First-principles data

Compound	Space group	Functional	Mean atomic volume [Å³ per atom]	observed
LiSc2NbC2	R-3m	r2SCAN meta-GGA	16.1	-
monoclinic CuF4Na2	P21/c	r²SCAN+rVV10	11.8	volume 12.26 Å³/atom (diffraction)